DFT results

With r2SCAN meta-GGA, we obtain for FeB-type HfSi [Pnma] (at a pressure of 5 GPa) (remark: without LO-TO splitting) a highest Γ-point phonon frequency of 432 cm^-1.
With DFT (PBEsol), we obtain for Ga<sub>2</sub>Sb<sub>2</sub>TeS<sub>3</sub>Se<sub>2</sub> [P1] (remark: without LO-TO splitting) a highest Γ-point phonon frequency of 341 cm^-1.
Calculations on IrPS [P2<sub>1</sub>3] with r2SCAN meta-GGA (remark: without LO-TO splitting) yield a highest Γ-point phonon frequency of 473 cm^-1.
Calculations on TiNbMo<sub>4</sub> [P-3m1] with r2SCAN meta-GGA (remark: without LO-TO splitting) yield a highest Γ-point phonon frequency of 304 cm^-1.
Calculations on TiAg<sub>3</sub>Te<sub>4</sub> [P-43m] with DFT (PBEsol) (remark: without LO-TO splitting) yield a highest Γ-point phonon frequency of 252 cm^-1.
With AM05, we obtain for greenockite (CdS) (under uniaxial strain of -2% in the [0001] direction) (remark: without LO-TO splitting) a highest Γ-point phonon frequency of 295 cm^-1. In experiments on CdS (F-43m), the highest zone-centre phonon is 246 cm⁻¹ (film, 4.1 nm, 100 K, in situ resonant Raman).
Calculations on BCl [P4<sub>2</sub>/nmc] (at a pressure of 2 GPa) with rVV10 (remark: without LO-TO splitting) yield a highest Γ-point phonon frequency of 1358 cm^-1. Experimentally, BCl (P42/nmc) at ambient pressure has a highest zone-centre phonon of 1302 cm⁻¹ (Raman and infrared spectroscopy).
Calculations on MgCdS<sub>2</sub> [R-3m] with r2SCAN meta-GGA (remark: without LO-TO splitting) yield a highest Γ-point phonon frequency of 388 cm^-1.
Calculations on ZnMoO<sub>4</sub> [I4<sub>1</sub>/a] (at a pressure of 12 GPa) with DFT (PBEsol) (remark: without LO-TO splitting) yield a highest Γ-point phonon frequency of 856 cm^-1. In the lab, ZnMoO4 (P2/c) at ambient pressure shows a highest zone-centre phonon of 878 cm⁻¹ (powder, FT-Raman).
Calculations on MgY<sub>2</sub>F<sub>8</sub> [C2/m] (under uniaxial strain of +1.5% in the [010] direction) with DFT (PBEsol) (remark: without LO-TO splitting) yield a highest Γ-point phonon frequency of 596 cm^-1.
Calculations on AgNCO [P21/m] (+2% biaxial strain in the (001) plane) with rVV10 (remark: without LO-TO splitting) yield a highest Γ-point phonon frequency of 2150 cm^-1. Experiment gives unstrained AgNCO (P21/m) a highest zone-centre phonon of 2152 cm⁻¹ (powder, FT-IR absorption).
With DFT (PBEsol), we obtain for CaMgZn2Al [I-4m2] (+1.5% biaxial strain in the (001) plane, other dimensions held) (remark: without LO-TO splitting) a highest Γ-point phonon frequency of 261 cm^-1.